1. Pb2CdWO6 (space group Cm, #8): r²SCAN+rVV10 calculated band gap E_g 2.94 eV
2. rubidium lead bromide (space group Pnma, #62): DFT-HSE06 calculated minimum direct band gap 3.76 eV
3. Mn2BrCl3 (space group P21): r²SCAN+U mass density 3.43 g/cc, energy relative to competing phases 29 meV per atom
4. inverse perovskite Ca3PbO, no spin: DFT-r2SCAN V/N 22.6 Å³ per atom [expt.: Ca3PbO (Pm-3m): volume = 22.77 Å³/atom (diffraction)]
5. Ba2WMoO6 (space group Fm-3m): DFT-r2SCAN magnetic moment 0.20 μB per atom
6. Ni2CoF6 (space group P42/mnm, #136): DFT-r2SCAN formation energy per atom -2.25 eV atom⁻¹
7. CrSI (space group P21/m): r²SCAN+rVV10 V/N 25.5 Å³ per atom
8. Ca2MgSnS4 (space group P4/mmm, #123): vdW-DF-cx magnetic moment 0.00 μB per atom